Computed values

crystal & symmetry & case & method & remark & result & experiment \\
\hline
PtAu$_{2}$InBi & #156 & - & MACE-MPA-0 (machine-learned potential) & - & lowest ω$_{opt}$(Γ) (< 0 if imaginary) 12.49 cm^-1 & - \\
Hf$_{2}$Sn & #139 & (001) in-plane biaxial strain of +1.5% & MN15-L & - & average band velocity magnitude at E$_{F}$ 3.527 10⁵ m/s & - \\
C$_{6}$Cl$_{8}$O$_{4}$ & #2 & - & SevenNet-0+D3(BJ) (machine-learned potential) & doubtful: it relaxed to a cell whose proportions differ from the given one's by over 8% & lowest ω$_{opt}$(Γ) (< 0 if imaginary) 34.05 cm^-1 & - \\
ordered ZnS$_{0.75}$Te$_{0.25}$ & #6 & - & DFT (PBEsol) & - & calculated density 4.748 g/cm³; mean nearest-neighbour distance 2.353 angstrom; unit cell dimension a 6.413 angstrom; lattice constant b 3.910 angstrom; c 6.770 angstrom; angle β between the conventional lattice vectors a and c 90.10 degrees & - \\
SbCl5 & P63/mmc & at 1.5 GPa & DD-RSH-CAM & - & calculated direct gap E$_{g}$,dir 4.433 eV & - \\
GaAl3P2As2 & Cmm2 & - & hybrid DFT (HSE06) & - & relative energy vs. Amm2 ordering 0.293 meV/atom & - \\
RbCuF$_{6}$ & #148 & with the lattice vectors of RbAuF$_{6}$ & DFT (PBEsol) & doubtful: two programs disagree under PBEsol & effective mass of electrons 5.15 m_0 & - \\
Mg2GaSbN4 & Pmc21 & - & PET-MAD-S 1.6 (machine-learned potential) & - & v$_{t}$ (polycrystal) 3.892 km/s; θ$_{D}$ from elastic constants 547.9 K & - \\
MgHg$_{2}$Zn$_{3}$Te$_{6}$ & #25 & P = 2 GPa & PBEsol+D3 & - & cell volume per atom 29.6 A^3/atom & - \\
C$_{3}$H$_{6}$N$_{8}$O & #14 & P = 4 GPa & r2SCAN+rVV10 & - & cell volume per atom 8.0 A^3/atom & C3H6N8O (P21/c) at ambient pressure: volume 9.62 Å³/atom (116 K, diffraction) \\
Au2Ag3NiIn2 & Amm2 & - & MS-B86bl & - & electronic density of states near the Fermi level (within about 0.2 eV) 0.369 states/eV per atom & - \\
NaBiTi$_{2}$O$_{6}$ & #99 & - & DFT (PBEsol) & doubtful: it relaxed to a cell whose proportions differ from the given one's by over 8% & formation energy from the elements -2.49 eV atom⁻¹ & - \\
Ca$_{2}$LaPt$_{2}$PdGa$_{3}$ & #38 & - & DFT (r2SCAN) & - & formation energy from the elements -0.91 eV atom⁻¹ & - \\
Ag$_{3}$AuCd$_{2}$O$_{8}$ & #2 & (010) in-plane biaxial strain of -1.2% & DFT (r2SCAN) & doubtful & effective mass of electrons 2.76 m_0 & - \\
SrPdMnGe$_{2}$ & #119 & - & PBEsol+DMFT & - & maximum dynamically screened moment of a d shell in the paramagnetic state 3.008 μ_B; maximum equal-time d-shell moment 3.291 μ_B & - \\
Ti$_{3}$NiS$_{6}$ & #148 & under uniaxial strain of +1.5% in the [1-100] direction & DFT (r2SCAN) & - & electronic density of states near the Fermi level (within about 0.2 eV) 0.345 states/eV per atom; total energy per atom referenced to zero strain 1.580 meV/atom; σ (uniaxial, tension positive) 2.164 GPa & - \\
Mg$_{3}$N$_{2}$ & #164 & ε$_{biax}$ = +3% in the (11-20) plane, all other strains zero & DFT (PBEsol) & - & calculated bandgap 1.32 eV & unstrained Mg3N2 (anti-bixbyite, Ia-3): band gap 2.8 eV \\
In$_{2}$BSbAs$_{2}$ & #44 & - & DFT (PBEsol) & - & formation energy from the elements 0.19 eV atom⁻¹ & - \\
TaTiRh2 & P4/mmm & - & PET-OMat-S (machine-learned potential) & - & cell volume per atom 15.7 A^3/atom & - \\
Ni$_{3}$Pt$_{2}$Ga & #65 & with the lattice vectors of Ni$_{3}$Cu$_{2}$Ga & DFT (PBEsol) & - & electronic density of states near the Fermi level (within about 0.2 eV) 0.857 states/eV per atom & - \\
Hf$_{2}$ZrGeO$_{8}$ & #121 & - & DFT (PBEsol) & - & formation energy from the elements -3.18 eV atom⁻¹ & - \\
Mn$_{3}$Se$_{4}$ & #227 & - & DFT (PBEsol) & - & net spin moment 0.43 μB/atom & - \\
Ba6Re2N6O & R-3 & -1.6% biaxial strain in the (0001) plane & DFT (PBEsol) & - & strain perpendicular to the (0001) plane 1.319 % & - \\
NiSnCl$_{6}$ & #148 & - & hybrid DFT (HSE06) & doubtful: it includes the strain energy of another functional's geometry & formation energy from the elements -0.96 eV atom⁻¹ & - \\